Relaxed structures from a DFT study of Sr on Ge's site in GeO2 (P3121)

They can include metastable forms and reference structures, such as a clean host or a free molecule. Learned potentials proposed many of the starting structures, and made any amorphous part.

A periodic cell (Ge23O48Sr, charge +2, net moment 2 μB), relaxed in HSE06 with forces of up to 0.13 eV/Å left:
72
Lattice="-4.9875 -8.6387 0 -9.9751 0 0 0 0 -11.3487" pbc="T T T"
Ge -8.562 -6.208 -11.347
O -6.77 -0.341 -11.072
O -4.315 -4.626 -10.935
O -8.971 -4.633 -10.769
O -1.565 -0.465 -10.577
O -11.371 -3.167 -10.138
O -8.775 -7.326 -10.01
O -13.49 -7.069 -9.955
O -11.857 -8.559 -9.894
O -6.141 -2.868 -9.904
Ge -5.173 -4.27 -9.468
Ge -10.044 -4.118 -9.496
Ge -7.79 -8.597 -9.43
O -11.024 -5.632 -9.122
O -6.273 -5.496 -8.9
O -9.005 -2.626 -8.945
O -3.826 -1.232 -8.888
Sr -9.435 -0.261 -8.906
O -6.706 -8.094 -8.117
O -4.14 -3.917 -8.119
O -9.629 -4.441 -7.563
Ge -3.652 -2.352 -7.555
Ge -6.177 -6.528 -7.509
Ge -10.727 -5.901 -7.448
Ge -8.694 -2.971 -7.245
O -4.526 -6.938 -7.064
O -1.987 -2.46 -7.076
O -7.017 -2.908 -6.888
O -9.567 -7.001 -6.762
O -12.017 -5.775 -6.327
O -9.496 -1.719 -6.318
O -4.559 -1.767 -6.203
O -7.001 -5.955 -6.122
Ge -3.609 -6.206 -5.737
Ge -1.153 -1.875 -5.662
Ge -6.152 -2.059 -5.599
Ge -8.586 -6.277 -5.486
O -4.35 -4.728 -5.218
O -6.846 -0.509 -5.247
O -1.693 -0.32 -5.132
O -9.103 -4.66 -5.045
O -13.626 -7.267 -4.37
O -11.233 -2.976 -4.332
O -6.242 -3.017 -4.158
O -8.663 -7.29 -4.104
Ge -12.666 -8.603 -3.81
Ge -5.234 -4.375 -3.755
Ge -7.64 -8.63 -3.703
Ge -10.186 -4.227 -3.735
O -11.15 -5.612 -3.374
O -3.722 -1.31 -3.345
O -6.227 -5.684 -3.216
O -8.746 -1.204 -3.206
O -11.62 -8.186 -2.48
O -4.171 -3.948 -2.436
O -6.652 -8.29 -2.316
O -9.279 -3.798 -2.323
Ge -11.038 -6.626 -1.964
Ge -3.581 -2.385 -1.997
Ge -6.039 -6.732 -1.833
Ge -8.631 -2.267 -1.836
O -1.931 -2.503 -1.49
O -9.427 -6.851 -1.359
O -6.979 -2.574 -1.358
O -4.386 -6.923 -1.35
O -11.897 -5.857 -0.662
O -4.393 -1.702 -0.588
O -6.889 -6.113 -0.449
O -9.469 -1.657 -0.422
Ge -13.494 -6.118 -0.059
Ge -5.982 -2.074 -0.064
Ge -1.172 -1.984 -0.036

A periodic cell (Ge23O48Sr, charge +1, net moment 1 μB), relaxed in HSE06 with forces of up to 0.18 eV/Å left:
72
Lattice="-4.9875 -8.6387 0 -9.9751 0 0 0 0 -11.3487" pbc="T T T"
Ge -8.578 -6.185 -11.317
Ge -1.255 -2.123 -11.328
O -4.416 -4.369 -11.049
Ge -6.023 -1.633 -11.027
O -9.007 -4.632 -10.706
O -1.57 -0.541 -10.625
O -6.6 -0.048 -10.225
O -11.466 -3.353 -10.134
O -8.701 -7.355 -10.013
O -13.348 -6.514 -9.831
O -6.21 -2.793 -9.758
Ge -5.212 -4.192 -9.494
Ge -10.091 -4.205 -9.386
Sr -9.141 -0.193 -9.438
Ge -2.749 -0.017 -9.443
O -11.073 -5.806 -9.301
O -6.151 -5.597 -9.06
O -9.238 -2.503 -8.94
O -3.762 -1.294 -8.889
O -11.535 -8.595 -8.757
O -6.589 -8.175 -8.209
O -4.151 -3.944 -8.139
Ge -10.995 -6.93 -7.994
O -9.469 -4.563 -7.703
Ge -6.176 -6.581 -7.613
Ge -3.635 -2.401 -7.534
Ge -8.777 -2.992 -7.308
O -9.515 -7.231 -7.091
O -4.577 -7.006 -7.078
O -7.077 -2.864 -6.981
O -2.003 -2.57 -6.982
O -11.979 -6.404 -6.634
O -7.118 -5.949 -6.334
O -9.482 -1.835 -6.19
O -4.587 -1.81 -6.219
Ge -13.51 -6.353 -5.829
Ge -8.76 -6.266 -5.814
Ge -6.201 -2.119 -5.666
Ge -1.15 -1.919 -5.605
O -4.069 -4.789 -5.234
O -9.157 -4.665 -5.191
O -6.792 -0.571 -5.16
O -1.76 -0.369 -5.136
O -13.596 -7.311 -4.378
O -8.726 -7.229 -4.352
O -6.222 -3.176 -4.29
O -11.178 -2.953 -4.211
Ge -12.65 -8.63 -3.771
Ge -7.744 -8.537 -3.777
Ge -5.067 -4.391 -3.838
Ge -10.057 -4.206 -3.765
O -11.036 -5.591 -3.421
O -5.981 -5.75 -3.28
O -3.859 -1.143 -3.247
O -8.743 -1.182 -3.112
O -6.745 -8.199 -2.378
O -11.68 -8.112 -2.412
O -9.066 -3.793 -2.372
O -4.225 -3.799 -2.428
Ge -11.047 -6.556 -1.987
Ge -3.744 -2.214 -1.883
Ge -6.042 -6.707 -1.837
Ge -8.577 -2.236 -1.737
O -2.084 -2.47 -1.439
O -9.487 -6.831 -1.303
O -4.477 -6.958 -1.063
O -6.981 -2.114 -1.058
O -11.97 -5.623 -0.835
O -6.955 -5.99 -0.547
O -9.564 -1.741 -0.38
O -4.456 -1.49 -0.433
Ge -3.538 -5.808 -0.122

A periodic cell (Ge23O48Sr), relaxed in HSE06 with forces of up to 0.12 eV/Å left:
72
Lattice="-4.9875 -8.6387 0 -9.9751 0 0 0 0 -11.3487" pbc="T T T"
Ge -8.558 -6.163 -11.296
Ge -1.235 -2.088 -11.327
O -4.389 -4.217 -11.247
Ge -5.977 -1.77 -10.919
O -8.949 -4.592 -10.704
O -1.601 -0.501 -10.665
O -6.588 -0.117 -10.181
O -11.379 -3.285 -10.097
O -8.736 -7.351 -10.012
O -4.133 -6.276 -9.926
O -6.001 -2.939 -9.678
Ge -5.026 -4.495 -9.57
Ge -2.76 -0.006 -9.454
Ge -10.014 -4.161 -9.356
Sr -9.127 -0.009 -9.447
O -10.985 -5.718 -9.251
O -9.142 -2.388 -8.985
O -3.755 -1.302 -8.91
O -6.39 -5.381 -8.84
O -11.573 -8.533 -8.727
O -6.606 -8.15 -8.227
O -3.973 -4.06 -8.214
Ge -10.972 -6.874 -7.997
O -9.385 -4.448 -7.672
Ge -6.233 -6.556 -7.587
Ge -3.588 -2.487 -7.622
Ge -8.699 -2.866 -7.358
O -9.497 -7.191 -7.093
O -4.605 -7.006 -7.116
O -1.943 -2.568 -7.054
O -7.021 -2.793 -6.959
O -11.987 -6.419 -6.629
O -4.487 -1.892 -6.256
O -7.096 -6.088 -6.178
O -9.452 -1.778 -6.189
Ge -13.535 -6.389 -5.857
Ge -8.769 -6.314 -5.745
Ge -6.106 -2.074 -5.674
Ge -1.132 -1.927 -5.651
O -4.127 -4.843 -5.251
O -6.668 -0.513 -5.165
O -1.804 -0.407 -5.155
O -9.19 -4.737 -5.104
O -13.603 -7.372 -4.418
O -8.842 -7.346 -4.331
O -6.176 -3.107 -4.282
O -11.172 -2.953 -4.248
Ge -5.108 -4.407 -3.857
Ge -12.587 -8.631 -3.787
Ge -7.798 -8.624 -3.786
Ge -10.099 -4.211 -3.711
O -6.169 -5.669 -3.311
O -11.152 -5.518 -3.282
O -3.857 -1.257 -3.234
O -8.618 -1.242 -3.142
O -4.189 -3.874 -2.477
O -6.774 -8.218 -2.427
O -11.625 -8.122 -2.428
O -9.108 -3.778 -2.325
Ge -6.098 -6.705 -1.917
Ge -11.071 -6.565 -1.902
Ge -3.769 -2.302 -1.831
Ge -8.54 -2.236 -1.712
O -4.443 -6.869 -1.382
O -2.095 -2.526 -1.4
O -9.451 -6.751 -1.321
O -6.987 -2.208 -0.948
O -11.987 -5.863 -0.608
O -6.91 -6.08 -0.507
O -4.495 -1.454 -0.464
O -9.579 -1.637 -0.44
Ge -3.688 -5.796 -0.2

A periodic cell (Ge23O48Sr, charge -1, net moment 1 μB), relaxed in HSE06 with forces of up to 0.12 eV/Å left:
72
Lattice="-4.9875 -8.6387 0 -9.9751 0 0 0 0 -11.3487" pbc="T T T"
Ge -8.568 -6.173 -11.278
O -4.259 -4.182 -11.254
Ge -11.163 -2.092 -11.328
Ge -6.087 -1.857 -11.139
O -9.005 -4.615 -10.693
O -1.588 -0.497 -10.705
O -6.839 -0.364 -10.635
O -11.368 -3.277 -10.097
O -8.705 -7.344 -9.99
O -4.209 -6.257 -9.965
O -6.045 -2.993 -9.844
Ge -5.034 -4.468 -9.612
Sr -13.909 -8.634 -9.46
Ge -7.695 -8.635 -9.46
Ge -10.023 -4.164 -9.306
O -11.031 -5.641 -9.076
O -9.188 -2.373 -8.955
O -3.718 -1.28 -8.917
O -6.377 -5.347 -8.807
O -11.826 -8.268 -8.283
O -6.559 -8.137 -8.228
O -4.008 -4.016 -8.232
Ge -11.069 -6.777 -7.78
O -9.248 -4.447 -7.667
Ge -6.169 -6.544 -7.59
Ge -3.575 -2.461 -7.639
Ge -8.641 -2.839 -7.361
O -4.532 -6.953 -7.101
O -1.924 -2.568 -7.079
O -9.522 -7.138 -7
O -6.958 -2.706 -6.999
O -11.945 -6.107 -6.376
O -7.031 -6.116 -6.157
O -4.442 -1.855 -6.247
O -9.42 -1.839 -6.132
Ge -13.546 -6.322 -5.781
Ge -8.705 -6.311 -5.709
Ge -11.092 -1.97 -5.658
Ge -6.076 -1.996 -5.689
O -4.246 -4.81 -5.229
O -6.663 -0.453 -5.154
O -9.149 -4.75 -5.062
O -1.727 -0.43 -5.143
O -13.655 -7.37 -4.384
O -8.763 -7.349 -4.294
O -11.248 -3.046 -4.299
O -6.205 -3.027 -4.291
Ge -5.19 -4.356 -3.835
Ge -7.643 -0.002 -3.784
Ge -2.744 -0.005 -3.783
Ge -10.174 -4.29 -3.737
O -11.186 -5.621 -3.282
O -6.262 -5.602 -3.275
O -3.771 -1.303 -3.276
O -8.665 -1.276 -3.189
O -4.169 -3.897 -2.506
O -11.66 -8.188 -2.409
O -6.72 -8.213 -2.421
O -9.236 -3.834 -2.34
Ge -6.11 -6.672 -1.91
Ge -11.067 -6.645 -1.878
Ge -3.722 -2.338 -1.856
Ge -8.564 -2.32 -1.788
O -4.438 -6.801 -1.433
O -2.05 -2.538 -1.407
O -9.436 -6.792 -1.314
O -6.965 -2.535 -1.188
O -11.952 -5.927 -0.573
O -4.541 -1.498 -0.576
O -6.918 -6.067 -0.492
O -9.528 -1.685 -0.473
Ge -3.66 -5.793 -0.211

A periodic cell (Ge23O48Sr, charge -2), relaxed in HSE06:
72
Lattice="-4.9875 -8.6387 0 -9.9751 0 0 0 0 -11.3487" pbc="T T T"
Ge -3.822 -6.024 -11.328
Ge -10.962 -2.284 -11.159
O -4.358 -4.379 -10.981
O -1.481 -0.673 -10.75
O -9.271 -4.928 -10.697
O -8.463 -7.435 -10.061
O -4.338 -7.004 -10.071
O -6.223 -2.553 -10.125
O -11.381 -3.479 -9.953
Ge -5.33 -3.964 -9.593
Sr -7.951 -0.113 -9.494
Ge -2.427 -0.024 -9.458
Ge -10.322 -4.728 -9.315
O -6.378 -5.236 -8.985
O -3.484 -1.258 -8.882
O -11.223 -6.143 -8.819
O -9.41 -1.766 -8.836
O -4.33 -3.733 -8.179
O -6.52 -8.009 -8.13
O -9.389 -4.348 -7.883
Ge -6.017 -6.397 -7.726
O -6.5 -0.053 -7.586
Ge -8.868 -2.694 -7.545
Ge -3.606 -2.307 -7.516
Ge -11.008 -7.079 -7.316
O -4.383 -6.663 -7.168
O -7.134 -2.682 -7.208
O -9.311 -7.05 -6.929
O -2.069 -2.755 -6.849
O -6.881 -5.888 -6.273
O -4.565 -1.59 -6.267
O -11.872 -6.179 -6.06
O -9.458 -2.125 -5.987
Ge -6.298 -1.706 -6.018
Ge -8.472 -6.234 -5.66
Ge -3.592 -6.22 -5.677
Ge -11.107 -2.172 -5.497
O -4.122 -4.638 -5.207
O -1.575 -0.532 -5.123
O -7.013 -0.391 -5.144
O -9.28 -4.839 -5.031
O -6.248 -2.847 -4.593
O -13.949 -7.327 -4.369
O -8.506 -7.306 -4.287
O -11.296 -3.208 -4.112
Ge -5.236 -4.082 -3.972
Ge -12.941 -8.625 -3.768
Ge -7.508 -8.61 -3.778
Ge -10.229 -4.507 -3.598
O -6.287 -5.378 -3.422
O -3.495 -1.287 -3.252
O -8.964 -1.245 -3.098
O -11.237 -5.741 -2.974
O -4.241 -3.778 -2.562
O -11.821 -8.255 -2.517
O -6.535 -8.063 -2.452
O -9.092 -3.978 -2.378
Ge -6.068 -6.433 -2.058
Ge -8.549 -2.416 -1.861
Ge -3.41 -2.405 -1.921
Ge -11.232 -6.911 -1.589
O -4.424 -6.522 -1.562
O -6.843 -2.496 -1.535
O -9.506 -7.024 -1.317
O -1.817 -2.742 -1.305
O -7.007 -5.885 -0.687
O -4.255 -1.662 -0.607
O -12.071 -5.997 -0.36
O -9.31 -2.025 -0.335
Ge -5.96 -1.614 -0.277
Ge -8.551 -6.341 -0.045
O -6.474 -0.015 -0.015

A periodic cell (Ge23O48Sr, charge +2), relaxed in HSE06 with forces of up to 0.24 eV/Å left:
72
Lattice="-4.9875 -8.6387 0 -9.9751 0 0 0 0 -11.3487" pbc="T T T"
Ge -8.563 -6.178 -11.337
O -4.263 -4.403 -10.973
Ge -6.066 -1.73 -11.005
O -9.041 -4.593 -10.82
O -1.655 -0.448 -10.676
O -6.65 -0.179 -10.151
O -11.392 -3.227 -10.138
O -8.758 -7.278 -9.981
O -12.856 -6.439 -9.758
O -6.228 -2.931 -9.776
Sr -14.179 -8.634 -9.561
Ge -5.151 -4.252 -9.47
Ge -9.844 -3.768 -9.536
Ge -7.809 -8.62 -9.443
O -11.493 -6.122 -9.425
O -6.022 -5.712 -9.086
O -9.021 -2.293 -8.911
O -3.822 -1.28 -8.907
O -6.633 -0.134 -8.687
O -6.639 -8.204 -8.206
O -4.125 -3.949 -8.105
Ge -11.116 -7.112 -7.949
O -9.615 -4.447 -7.912
Ge -6.185 -6.627 -7.602
Ge -3.658 -2.376 -7.536
O -9.544 -7.18 -7.178
Ge -8.804 -2.99 -7.237
O -4.594 -7.058 -7.054
O -2.016 -2.465 -7.006
O -7.108 -2.977 -6.915
O -12.011 -6.463 -6.607
O -7.167 -5.937 -6.388
O -9.511 -1.827 -6.154
O -4.623 -1.819 -6.217
Ge -13.548 -6.389 -5.792
Ge -8.787 -6.281 -5.833
Ge -6.215 -2.182 -5.636
Ge -1.192 -1.87 -5.592
O -9.234 -4.635 -5.343
O -4.097 -4.818 -5.222
O -6.819 -0.624 -5.167
O -1.742 -0.313 -5.08
O -13.588 -7.327 -4.337
O -8.703 -7.182 -4.344
O -6.233 -3.226 -4.249
O -11.238 -2.964 -4.242
Ge -5.054 -4.42 -3.797
Ge -10.079 -4.194 -3.845
Ge -7.651 -0.019 -3.766
Ge -7.715 -8.48 -3.713
O -10.975 -5.639 -3.52
O -5.853 -5.823 -3.175
O -3.88 -1.063 -3.227
O -8.763 -1.17 -3.094
O -11.642 -8.131 -2.427
O -9.088 -3.799 -2.447
O -4.233 -3.773 -2.406
O -6.719 -8.189 -2.292
Ge -10.974 -6.574 -2.068
Ge -3.8 -2.172 -1.894
Ge -8.606 -2.261 -1.755
Ge -5.953 -6.735 -1.706
O -2.13 -2.439 -1.477
O -9.429 -6.841 -1.337
O -7.023 -2.177 -1.046
O -11.891 -5.589 -0.946
O -4.435 -7.014 -0.783
O -6.918 -5.966 -0.483
O -9.597 -1.744 -0.392
O -4.509 -1.509 -0.415
Ge -3.356 -5.802 -0.07
Ge -1.322 -2.01 -0.048

A periodic cell (Ge23O48Sr, charge +2), relaxed in HSE06 with forces of up to 0.40 eV/Å left:
72
Lattice="-4.9875 -8.6387 0 -9.9751 0 0 0 0 -11.3487" pbc="T T T"
Ge -8.598 -6.209 -11.314
O -4.606 -4.532 -10.968
O -9.013 -4.619 -10.784
O -1.557 -0.338 -10.837
O -11.378 -3.068 -10.359
O -13.495 -6.932 -9.951
O -6.179 -2.872 -9.954
O -12.236 -7.643 -9.896
O -8.674 -7.293 -9.938
Ge -10.143 -4.043 -9.6
Ge -7.661 -8.631 -9.531
Ge -5.336 -4.246 -9.263
O -11.134 -5.335 -9.014
O -3.663 -1.31 -9.014
O -6.247 -5.629 -8.855
O -9.274 -2.856 -8.639
Sr -9.058 -0.458 -8.582
O -11.919 -7.818 -8.545
O -6.505 -8.258 -8.231
O -4.129 -3.914 -8.107
Ge -10.971 -6.448 -7.703
Ge -3.596 -2.323 -7.597
Ge -6.13 -6.714 -7.474
O -9.05 -5.01 -7.353
O -4.469 -7.038 -7.019
Ge -8.742 -3.349 -6.965
O -1.982 -2.548 -7.034
O -9.691 -7.302 -6.891
O -7.058 -2.84 -6.949
O -11.963 -5.912 -6.362
O -4.574 -1.692 -6.324
O -9.488 -1.919 -6.196
O -6.982 -6.2 -6.101
Ge -8.738 -6.157 -5.866
Ge -13.516 -6.269 -5.707
Ge -6.152 -2.007 -5.689
Ge -1.174 -1.931 -5.617
O -4.264 -4.756 -5.253
O -6.85 -0.474 -5.253
O -1.691 -0.327 -5.224
O -9.032 -4.531 -5.025
O -8.778 -7.135 -4.359
O -13.625 -7.294 -4.303
O -11.304 -3.021 -4.28
O -6.151 -2.966 -4.245
Ge -7.752 -8.445 -3.93
Ge -5.155 -4.319 -3.827
Ge -7.657 0 -3.777
Ge -10.158 -4.212 -3.718
O -3.758 -1.185 -3.478
O -11.125 -5.609 -3.377
O -6.187 -5.574 -3.256
O -8.598 -1.338 -3.173
O -6.8 -8.159 -2.485
O -4.109 -3.848 -2.482
O -11.693 -8.161 -2.392
O -9.296 -3.848 -2.256
Ge -3.437 -2.254 -2.17
Ge -11.085 -6.594 -1.954
Ge -6.152 -6.666 -1.917
Ge -8.471 -2.393 -1.795
O -1.775 -2.316 -1.698
O -6.828 -2.868 -1.409
O -9.535 -6.896 -1.251
O -4.522 -6.904 -1.316
O -12.019 -5.726 -0.721
O -4.305 -1.832 -0.676
O -6.972 -6.005 -0.537
O -9.292 -1.682 -0.412
Ge -3.639 -5.986 -0.162
Ge -5.583 -2.889 -0.245
Ge -11.033 -1.857 -0.196

A periodic cell (Ge23O48Sr, charge +4), relaxed in DD-RSH-CAM with forces of up to 0.22 eV/Å left:
72
Lattice="-4.9875 -8.6387 0 -9.9751 0 0 0 0 -11.3487" pbc="T T T"
O -4.587 -4.517 -10.952
O -9.025 -4.763 -10.68
O -1.391 -0.39 -10.741
O -11.319 -3.017 -10.392
O -8.649 -7.429 -10.067
O -13.494 -6.859 -9.961
O -6.163 -2.919 -9.961
O -12.29 -7.599 -9.865
Ge -2.647 -0.06 -9.572
O -10.36 -2.714 -9.377
Ge -5.315 -4.267 -9.276
Ge -9.819 -4.379 -9.238
O -3.577 -1.38 -9.031
O -6.186 -5.666 -8.919
O -11.153 -5.367 -8.861
Sr -9.254 -0.49 -8.746
O -12.112 -7.851 -8.529
O -6.605 -8.235 -8.224
O -4.223 -3.882 -8.055
O -8.772 -4.309 -7.882
Ge -11.253 -6.541 -7.638
Ge -3.627 -2.327 -7.596
Ge -6.2 -6.696 -7.542
O -4.617 -7.053 -6.967
O -9.697 -6.963 -7.027
O -2.075 -2.612 -6.953
O -6.998 -2.78 -6.595
Ge -8.574 -3.367 -6.485
O -9.563 -1.951 -6.385
O -4.547 -1.569 -6.37
O -7.152 -6.048 -6.294
O -12.111 -6.104 -6.246
Ge -8.74 -6.355 -5.754
Ge -1.198 -1.914 -5.676
Ge -3.717 -6.356 -5.64
Ge -5.98 -1.878 -5.502
O -9.144 -4.609 -5.253
O -4.315 -4.823 -5.18
O -1.687 -0.344 -5.21
O -6.66 -0.364 -5.089
O -13.738 -7.415 -4.295
O -8.717 -7.26 -4.326
O -11.15 -2.951 -4.311
O -5.953 -2.875 -4.114
Ge -7.656 -8.538 -3.852
Ge -12.622 -8.592 -3.722
Ge -5.112 -4.316 -3.749
Ge -10.162 -4.201 -3.732
O -11.049 -5.6 -3.389
O -3.659 -1.237 -3.424
O -6.179 -5.535 -3.217
O -8.443 -1.385 -3.221
O -6.723 -8.138 -2.47
O -9.105 -3.879 -2.451
O -4.032 -3.895 -2.45
O -11.773 -8.041 -2.338
Ge -3.426 -2.31 -2.121
Ge -6.117 -6.638 -1.91
Ge -11.097 -6.529 -1.925
Ge -8.364 -2.433 -1.869
O -1.773 -2.349 -1.669
O -6.791 -2.938 -1.378
O -9.534 -6.799 -1.306
O -4.513 -6.833 -1.305
O -12.029 -5.674 -0.729
O -4.298 -1.877 -0.676
O -6.971 -6.046 -0.55
O -9.246 -1.752 -0.541
Ge -10.941 -1.821 -0.274
Ge -3.628 -5.943 -0.165
Ge -5.565 -2.91 -0.223
Ge -8.57 -6.277 -0.001

A periodic cell (Ge23O48Sr, charge +2, net moment 2 μB), relaxed in DD-RSH-CAM with forces of up to 0.35 eV/Å left:
72
Lattice="-4.9875 -8.6387 0 -9.9751 0 0 0 0 -11.3487" pbc="T T T"
Ge -8.55 -6.221 -11.311
Ge -6.098 -1.976 -11.328
O -4.295 -4.574 -10.953
O -8.974 -4.675 -10.723
O -6.913 -0.494 -10.644
O -1.582 -0.519 -10.591
O -11.348 -3.212 -10.186
O -13.432 -6.903 -10.086
O -8.66 -7.321 -9.982
O -6.189 -2.976 -9.957
Ge -5.166 -4.264 -9.497
Ge -10.049 -4.121 -9.497
Ge -7.724 -8.611 -9.416
O -6.718 -0.383 -9.377
Sr -9.32 -0.289 -9.151
O -10.979 -5.615 -9.085
O -6.11 -5.595 -8.951
O -9.057 -2.646 -8.948
O -3.741 -1.217 -8.85
O -6.575 -8.124 -8.184
O -4.17 -3.867 -8.164
Ge -3.674 -2.347 -7.552
Ge -6.092 -6.579 -7.545
O -9.667 -4.401 -7.521
Ge -10.71 -5.86 -7.422
Ge -8.751 -2.946 -7.254
O -4.463 -6.922 -7.071
O -2.058 -2.508 -7.009
O -7.102 -2.864 -6.875
O -9.555 -6.935 -6.753
O -12.01 -5.78 -6.345
O -9.564 -1.732 -6.341
O -6.983 -6.011 -6.224
O -4.625 -1.801 -6.244
Ge -13.554 -6.208 -5.742
Ge -1.177 -1.916 -5.66
Ge -6.191 -2.067 -5.622
Ge -8.527 -6.271 -5.519
O -4.331 -4.772 -5.185
O -6.833 -0.542 -5.187
O -1.745 -0.409 -5.099
O -9.016 -4.68 -5.037
O -13.558 -7.267 -4.402
O -11.157 -3.025 -4.361
O -8.592 -7.277 -4.154
O -6.23 -3.044 -4.218
Ge -12.65 -8.592 -3.8
Ge -5.232 -4.364 -3.776
Ge -10.103 -4.234 -3.764
Ge -2.673 -0.002 -3.702
O -11.02 -5.62 -3.381
O -3.767 -1.249 -3.274
O -6.219 -5.654 -3.239
O -8.736 -1.143 -3.173
O -11.635 -8.131 -2.482
O -6.668 -8.247 -2.357
O -4.247 -3.875 -2.441
O -9.255 -3.739 -2.364
Ge -10.992 -6.618 -1.989
Ge -6.093 -6.7 -1.881
Ge -3.706 -2.326 -1.945
Ge -8.655 -2.223 -1.844
O -4.449 -6.84 -1.393
O -2.072 -2.474 -1.449
O -9.451 -6.848 -1.284
O -7.04 -2.436 -1.311
O -11.914 -5.822 -0.768
O -4.524 -1.675 -0.562
O -6.924 -6.112 -0.503
O -9.56 -1.685 -0.47
Ge -3.537 -5.963 -0.244
Ge -1.228 -2.018 -0.053

A periodic cell (Ge23O48Sr, charge +1, net moment 1 μB), relaxed in DD-RSH-CAM with forces of up to 0.15 eV/Å left:
72
Lattice="-4.9875 -8.6387 0 -9.9751 0 0 0 0 -11.3487" pbc="T T T"
Ge -8.574 -6.188 -11.308
Ge -11.227 -2.186 -11.298
O -4.444 -4.401 -11.016
Ge -6.044 -1.585 -11.017
O -8.93 -4.665 -10.641
O -1.558 -0.635 -10.574
O -6.614 -0.033 -10.209
O -8.618 -7.385 -10.057
O -11.369 -3.4 -10.114
O -13.513 -6.63 -9.963
O -6.156 -2.735 -9.763
Ge -5.214 -4.139 -9.486
Sr -9.174 -0.285 -9.403
Ge -2.698 -0.016 -9.439
O -10.941 -5.807 -9.271
Ge -10.024 -4.253 -9.348
O -6.126 -5.524 -9.027
O -9.181 -2.551 -8.934
O -11.557 -8.529 -8.777
O -3.698 -1.244 -8.823
O -6.528 -8.108 -8.276
O -4.146 -3.876 -8.171
Ge -10.985 -6.916 -8
O -9.434 -4.542 -7.66
Ge -6.167 -6.541 -7.633
Ge -3.624 -2.377 -7.52
Ge -8.757 -2.988 -7.305
O -9.543 -7.212 -7.078
O -4.599 -6.915 -7.061
O -7.089 -2.819 -6.947
O -2.033 -2.587 -6.933
O -12.017 -6.438 -6.687
O -7.155 -5.975 -6.389
O -9.514 -1.859 -6.227
O -4.603 -1.815 -6.241
Ge -13.5 -6.346 -5.836
Ge -8.759 -6.287 -5.827
Ge -6.185 -2.109 -5.662
Ge -1.14 -1.961 -5.598
O -4.019 -4.814 -5.184
O -9.144 -4.734 -5.143
O -6.785 -0.611 -5.101
O -1.774 -0.45 -5.117
O -13.556 -7.334 -4.433
O -8.709 -7.294 -4.418
O -6.161 -3.188 -4.338
O -11.097 -2.977 -4.223
Ge -12.64 -8.615 -3.766
Ge -7.762 -8.58 -3.807
Ge -5.044 -4.386 -3.846
Ge -10.011 -4.216 -3.743
O -5.992 -5.715 -3.333
O -11.012 -5.532 -3.321
O -3.822 -1.177 -3.218
O -8.713 -1.135 -3.073
O -6.785 -8.163 -2.446
O -11.682 -8.055 -2.449
O -4.271 -3.776 -2.422
O -9.029 -3.733 -2.397
Ge -6.111 -6.68 -1.926
Ge -11.081 -6.534 -1.945
Ge -3.764 -2.224 -1.857
Ge -8.588 -2.2 -1.73
O -2.145 -2.502 -1.355
O -4.547 -6.884 -1.207
O -9.563 -6.798 -1.22
O -7.045 -2.026 -0.995
O -12.055 -5.699 -0.796
O -7.01 -6.002 -0.64
O -4.512 -1.504 -0.451
O -9.607 -1.778 -0.406
Ge -3.651 -5.819 -0.2

A periodic cell (Ge23O48Sr), relaxed in DD-RSH-CAM with forces of up to 0.14 eV/Å left:
72
Lattice="-4.9875 -8.6387 0 -9.9751 0 0 0 0 -11.3487" pbc="T T T"
Ge -8.564 -6.175 -11.287
Ge -1.233 -2.113 -11.315
O -4.411 -4.254 -11.233
Ge -5.989 -1.759 -10.907
O -8.932 -4.634 -10.662
O -1.585 -0.563 -10.622
O -6.577 -0.135 -10.164
O -11.324 -3.317 -10.113
O -8.678 -7.379 -10.047
O -4.132 -6.278 -9.921
O -5.952 -2.923 -9.69
Ge -5.012 -4.466 -9.567
Sr -9.122 -0.009 -9.45
Ge -2.725 -0.006 -9.455
Ge -9.999 -4.186 -9.356
O -10.935 -5.732 -9.239
O -9.136 -2.386 -8.991
O -3.697 -1.273 -8.876
O -6.336 -5.346 -8.823
O -11.563 -8.514 -8.746
O -6.589 -8.087 -8.272
O -3.955 -4.016 -8.255
Ge -10.983 -6.884 -8.011
O -9.409 -4.409 -7.683
Ge -6.23 -6.53 -7.6
Ge -3.592 -2.473 -7.63
Ge -8.725 -2.849 -7.38
O -9.544 -7.155 -7.079
O -4.645 -6.966 -7.075
O -1.991 -2.562 -7.009
O -7.082 -2.768 -6.94
O -12.047 -6.467 -6.701
O -4.542 -1.922 -6.313
O -7.144 -6.095 -6.238
O -9.504 -1.802 -6.23
Ge -13.537 -6.403 -5.859
Ge -8.775 -6.334 -5.753
Ge -6.123 -2.098 -5.692
Ge -1.143 -1.952 -5.644
O -4.089 -4.887 -5.203
O -9.211 -4.798 -5.089
O -6.658 -0.574 -5.124
O -1.808 -0.467 -5.116
O -13.546 -7.404 -4.461
O -8.802 -7.38 -4.378
O -6.132 -3.151 -4.344
O -11.11 -2.976 -4.268
Ge -5.074 -4.403 -3.857
Ge -12.557 -8.632 -3.787
Ge -7.784 -8.626 -3.786
Ge -10.065 -4.218 -3.711
O -6.109 -5.647 -3.291
O -11.112 -5.475 -3.218
O -3.818 -1.227 -3.186
O -8.564 -1.209 -3.1
O -6.778 -8.161 -2.465
O -11.617 -8.063 -2.466
O -4.209 -3.818 -2.49
O -9.069 -3.735 -2.374
Ge -6.111 -6.682 -1.924
Ge -11.091 -6.542 -1.881
Ge -3.776 -2.285 -1.822
Ge -8.543 -2.222 -1.711
O -4.498 -6.846 -1.341
O -9.508 -6.72 -1.264
O -2.143 -2.52 -1.341
O -7.047 -2.162 -0.878
O -6.96 -6.085 -0.553
O -12.05 -5.888 -0.625
O -9.619 -1.676 -0.481
O -4.543 -1.488 -0.479
Ge -3.717 -5.812 -0.179
